Computed values

Formula, Space group, Case, Functional, Remark, Highest zone-center phonon [cm-1], measured
KTaO3, "Pm-3m, cubic", +3.6% shear strain between [110] and [001], GGA-PBEsol, without LO-TO splitting, 544, "unstrained KTaO3 (Pm-3m): highest zone-centre phonon 546 cm⁻¹ (single crystal, 300 K, hyper-Raman scattering)"
K3Cd2Cl7, "I4/mmm, tetragonal", -, r²SCAN+D3(BJ), without LO-TO splitting, 269, -
Pt2SeS, "Fmmm, orthorhombic", "-2.25% uniaxial strain along [100], other dimensions held", PET-OMAD-S (machine-learned potential), without LO-TO splitting, 408, -
NbPt, "P4/mmm, tetragonal", on the lattice of NbRh, HSE, without LO-TO splitting, 230, -
Au2C, "P6_3/mmc, hexagonal", on the lattice of Au2B, PET-OMat-S (machine-learned potential), without LO-TO splitting, 244, -
Fe2CuAl3, P4/mmm, +0.75% uniaxial strain along [110], PET-OMat-S (machine-learned potential), without LO-TO splitting, 366, -
LiI, "P-3m1, trigonal", -, DFT-LDA, without LO-TO splitting, 307, "LiI (Fm-3m): highest zone-centre phonon 144 cm⁻¹ (film, far-infrared transmission)"
AlGaSe5, "I-4, tetragonal", at 2 GPa, r²SCAN+D3(BJ)-ATM, without LO-TO splitting, 393, -
In3GaTeS3, "Pm, monoclinic", +1.5% biaxial strain in the (001) plane, r²SCAN, without LO-TO splitting, 337, -
CdPbSn2Te4, "P2/m, monoclinic", -, GGA-PBEsol, without LO-TO splitting, 118, -
Zn3S2Te, P3m1, -, r²SCAN, without LO-TO splitting, 331, -
CoPd5, "P-62m, hexagonal", +1.5% biaxial strain in the (10-10) plane, MEAM (force field), without LO-TO splitting, 236, -
Rb2TlTaSe4, "I-42m, tetragonal", -, GGA-PBEsol, without LO-TO splitting, 271, -
CaAuAs, "P-6m2, hexagonal", +4.5% uniaxial strain along [1-100], r²SCAN, without LO-TO splitting, 182, -
InPbSb2, "R-3m, rhombohedral", -, HSE, without LO-TO splitting, 106, -
Ba2SrCdS4, Cmmm, -, r²SCAN, without LO-TO splitting, 267, -
Ba2CuNiO4, "C2/m, monoclinic", "-3% biaxial strain in the (001) plane, other dimensions held", HSE, without LO-TO splitting, 603, -
LaYPd2Ga2, "P-3m1, trigonal", -, GGA-PBEsol, without LO-TO splitting, 202, -
Zr3ScAg4, I4mm, -, MACE-MPA-0 (machine-learned potential), without LO-TO splitting, 214, -
Mo2Rh3Ni, "P-6m2, hexagonal", -, r²SCAN, doubtful; without LO-TO splitting, 258, -
Mo2PtCo, "Pmm2, orthorhombic", -, PET-OMat-S (machine-learned potential), without LO-TO splitting, 213, -
CoPdAgIn, Pmmm, +4.5% shear strain between [001] and [010], GGA-PBEsol, doubtful: it relaxed to a cell whose proportions differ from the given one's by over 8%; without LO-TO splitting, 214, -
Li4HgP2, R-3m, -, PBEsol+D3(BJ), without LO-TO splitting, 457, -
LiNbRhIn, F-43m, -, GGA-PBEsol, without LO-TO splitting, 415, -
La4PAsSb2, "P2/m, monoclinic", +0.5% uniaxial strain along [001], r²SCAN, without LO-TO splitting, 204, -
TiSi3C4, "P-4m2, tetragonal", at 16 GPa, GGA-PBEsol, without LO-TO splitting, 918, -
Sr2Bi3, Immm, -, PET-OMat-S (machine-learned potential), without LO-TO splitting, 119, -
CsKS, "P4_2/mmc, tetragonal", -, GGA-PBEsol, without LO-TO splitting, 177, -
BaSr3SbBr5, "Imm2, orthorhombic", "-2.4% biaxial strain in the (010) plane, other dimensions held", r²SCAN, without LO-TO splitting, 166, -
Ta4Cr3, P6/mmm, +2.4% uniaxial strain along [0001], PET-OMat-S (machine-learned potential), without LO-TO splitting, 318, -
BaSiF6, "R-3m, rhombohedral", +3% uniaxial strain along [0001], PET-MAD-S 1.6 (machine-learned potential), without LO-TO splitting, 699, -
Lu2CrAuC, "P4/mmm, tetragonal", at 4 GPa, r²SCAN, without LO-TO splitting, 714, -